Crystal & Symmetry & Theory & Remark & Highest-frequency Γ mode without LO–TO splitting [cm⁻¹] & lab value \\
\hline
calcium hafnium tungsten oxide (Ca$_{2}$HfWO$_{6}$) & P2$_{1}$/c & r2SCAN+U & without LO-TO splitting & 797 & - \\
monoclinic Gd$_{2}$MoO$_{6}$ & - & r²SCAN & without LO-TO splitting & 867 & - \\
sodium yttrium selenide (NaYSe$_{2}$) & R-3m & r2SCAN+rVV10 & without LO-TO splitting & 224 & - \\
Na8Cu5O10 & Cm & r²SCAN & without LO-TO splitting & 645 & - \\
C$_{5}$H$_{9}$N$_{2}$O$_{8}$Tb & C222$_{1}$ & r2SCAN+rVV10 & without LO-TO splitting & 3465 & - \\
DyFeO3 & Pnma & r2SCAN+U & without LO-TO splitting & 654 & highest zone-centre phonon 639.4 cm⁻¹ (powder, 80 K, Raman) \\
ordered GeTe$_{0.875}$Se$_{0.125}$ & R3m & r2SCAN+rVV10 & without LO-TO splitting & 192 & - \\
copper iron rhodium sulfide (CuFe$_{2}$Rh$_{3}$S$_{8}$) & R3m & r²SCAN & without LO-TO splitting & 409 & - \\
Ag$_{2}$Bi$_{2}$O$_{2}$SeS & P4mm & r²SCAN & without LO-TO splitting & 428 & - \\
zinc phosphide (Zn$_{7}$P$_{10}$) & Fdd2 & r²SCAN & without LO-TO splitting & 496 & - \\
ScSiSe$_{3}$ & R-3 & r2SCAN+rVV10 & without LO-TO splitting & 571 & - \\
calcium hafnium fluoride (CaHfF$_{6}$) & Cmme & r²SCAN & has imaginary modes; without LO-TO splitting & 604 & - \\
K$_{3}$BiAs$_{6}$Se$_{12}$ & P-3 & r2SCAN+rVV10 & without LO-TO splitting & 286 & - \\
gadolinium disulfide & P2$_{1}$/c & r²SCAN & without LO-TO splitting & 401 & - \\
magnesium indium tungsten oxide (Mg$_{2}$InWO$_{6}$) & P1 & r2SCAN+U & without LO-TO splitting & 771 & - \\
Gd3WO6(BO3) & P63 & r²SCAN & without LO-TO splitting & 1328 & - \\
Ca2OTe & P4/nmm & r²SCAN & without LO-TO splitting & 421 & - \\
MgSiTeO$_{6}$ & P-31c & r²SCAN & without LO-TO splitting & 833 & - \\
Rb2Li5B7O14 & Ama2 & r²SCAN & without LO-TO splitting & 1518 & - \\
CsHf$_{2}$(AsO$_{4}$)$_{3}$ & R-3c & r²SCAN & without LO-TO splitting & 1014 & - \\
BaTeSe & Cc & r2SCAN+rVV10 & without LO-TO splitting & 177 & - \\
titanium tin oxide (Ti$_{3}$Sn$_{7}$O$_{20}$) & Cmmm & r²SCAN & without LO-TO splitting & 773 & - \\
ordered CaSe$_{0.25}$S$_{0.75}$ & P2/c & r²SCAN & without LO-TO splitting & 275 & - \\
ordered Sc$_{2}$Te$_{2.5}$S$_{0.5}$ & C2/m & r2SCAN+rVV10 & without LO-TO splitting & 280 & - \\